First-principles data

MoAl (Cmmm)
functional: DFT (r2SCAN)
bulk modulus: 191 GPa

cubic BaTiO3 (Pm-3m)
functional: DFT (PBE)
bulk modulus: 163 GPa
lab value: bulk modulus 200 GPa (cubic perovskite)

Sn3GeO8 (Cmmm)
functional: DFT (PBE)
bulk modulus: 177 GPa

hexagonal La2O3 (P-3m1)
functional: DFT (PBE)
bulk modulus: 114 GPa
lab value: bulk modulus 113 GPa (powder, high-pressure equation of state)

wurtzite InN
functional: CHGNet 0.3.0 (machine-learned potential)
bulk modulus: 94 GPa
lab value: bulk modulus 125.5 GPa (powder, x-ray diffraction in a diamond-anvil cell)

Al$_{3}$Ni (Pm$\bar{3}$m)
functional: DFT (PBE)
bulk modulus: 112 GPa

herzenbergite (SnS)
functional: r2SCAN+rVV10
bulk modulus: 32 GPa
lab value: bulk modulus 36.6 GPa (synchrotron powder XRD under pressure)

MgZnO2 (Pmn21)
functional: rigid-ion Morse (force field)
bulk modulus: 134 GPa

CaSiO$_{3}$ (Pm$\bar{3}$m), using the PbSiO$_{3}$ cell parameters
functional: revPBE
bulk modulus: 117 GPa
lab value: CaSiO3 (cubic perovskite, Pm-3m): bulk modulus 232 GPa (extrapolated to zero pressure, with K' = 4.8, multiple-anvil P-V-T)

fcc Rh
functional: DFT (PBEsol)
remark: doubtful
bulk modulus: 296 GPa
lab value: bulk modulus 264 GPa (fcc, ultrasound)

Mg$_{3}$Lu (Pm$\bar{3}$m)
functional: CHGNet 0.3.0 (machine-learned potential)
bulk modulus: 46 GPa

Y3Sc2InN6 (P2/m)
functional: DFT (PBEsol)
bulk modulus: 182 GPa